In experiments on unstrained PbTe (rock salt, Fm-3m), the Poisson's ratio is 0.28 (ultrasonic sound velocity) and the Debye temperature is 176.7 K (0 K, from elastic constants, ultrasonic wave velocity). In experiments on unstrained PbTe (rock-salt, Fm-3m), the longitudinal speed of sound is 2910 m/s, or 2.91 km/s (ultrasonic) and the transverse speed of sound is 1610 m/s, or 1.61 km/s (ultrasonic). With rev-vdW-DF2, we obtain for PbTe (space group Fm-3m) (on the lattice of BaTe) a polycrystalline Poisson's ratio ν (Hill average) of 0.114, a polycrystalline longitudinal sound velocity of 2.309 km s⁻¹, a v$_t$ (polycrystal) of 1.524 km s⁻¹ and a Θ$_D$ (elastic) of 141.2 K.
Calculations on calcium bromide (space group Fm$\bar{3}$m, cubic) with GGA-PBEsol yield a polycrystalline Poisson's ratio ν (Hill average) of 0.365.
Experimentally, RbBr (Fm-3m) has a Poisson's ratio of 0.301 (rock salt, single crystal, 300 K, Hill average of measured single-crystal constants, ultrasonic pulse), a longitudinal speed of sound of 2.591 km/s (isotropic speed), a transverse speed of sound of 1.4 km/s (at 298 K) and a Debye temperature of 136 K (from elastic constants at 4.2 K). With GGA-PBEsol, we obtain for rocksalt rubidium bromide a polycrystalline Poisson's ratio ν (Hill average) of 0.287, a polycrystalline longitudinal sound velocity of 2.604 km s⁻¹, a v$_t$ (polycrystal) of 1.424 km s⁻¹ and a Θ$_D$ (elastic) of 138.0 K.
With LDA, we obtain for half-Heusler LuPdSb a polycrystalline Poisson's ratio ν (Hill average) of 0.298, a polycrystalline longitudinal sound velocity of 4.216 km s⁻¹, a v$_t$ (polycrystal) of 2.262 km s⁻¹ and a Θ$_D$ (elastic) of 270.4 K.